First-principles data

At the DFT (PBEsol) level, TaMoSe₂Te₂ (space group P3m1) shows an electronic DOS in a window of about ±0.4 eV centered on the Fermi energy of 0.491 states/eV per atom.
At the HSE06 hybrid DFT level, the (1 1 0) face of Mn₂FeSn (space group F-43m) (6.3 Å thick film) shows a total magnetic moment per atom of 2.85 μB/atom.
According to DFT (PBEsol), a film, in (100) orientation, of Zr₂PdH₂ (thickness: approx. 8 Å) has an electronic DOS in a window of about ±0.2 eV centered on the Fermi energy of 0.830 states/eV per atom.
According to r²SCAN+rVV10, a 2D sheet of NbNi₂Te₂Se (space group P2₁/m) (2 ML) has a calculated band gap of 0.00 eV.
According to LDA (VWN), MgVO2 (space group C2/m) has a largest local spin magnetic moment μ_spin of 1.702 μ_B.
At the r2SCAN meta-GGA level, a Sn substitutional on As in NaCdAs (space group Pnma) (doped with 12.5% tin) (remark: doubtful: the k-mesh, or the interpolation on it, may be too coarse) shows a cell length a of 7.639 angstrom, a lattice parameter b of 4.441 angstrom and a unit-cell parameter c of 8.190 angstrom.
According to HISS, a Ni substitutional on Au in HfAuIn (space group P-6m2) (1 in every 12 substituted) (remark: doubtful: the cells may differ in a second way, such as a distortion that only some of them made, so their differences needn't come from the stated change) has an electronic DOS in a window of about ±0.4 eV centered on the Fermi energy of 0.370 states/eV per atom.
In the lab, bulk HfNi2Al (Fm-3m) shows a band gap of 0 eV (a metal, no gap). According to r2SCAN meta-GGA, the (1 1 0) face of L21 HfNi₂Al (10.6 Å thick film) has a calculated band gap of 0.00 eV.
At the HSE06 hybrid DFT level, the (1 0 0) face of RbHS (space group Cmcm) (12.2 Å thick film) shows a calculated E_g^dir of 3.952 eV.
At the HSE06+D3(BJ) level, a Be substitutional on In (3-fold site) in In₃Se₄ (space group R-3m) (1 in every 12 substituted) shows an electronic DOS in a window of about ±0.4 eV centered on the Fermi energy of 0.142 states/eV per atom.
According to r2SCAN meta-GGA, Ti5In (space group Cmmm) has a formation energy from the elements of -0.11 eV/atom.
At the r2SCAN meta-GGA level, neutral Ar at an interstitial site in LiAgCl₂ (space group P-4m2) (relative to the pure elements, supercell of 32 atoms) shows an E_f of 1.17 eV.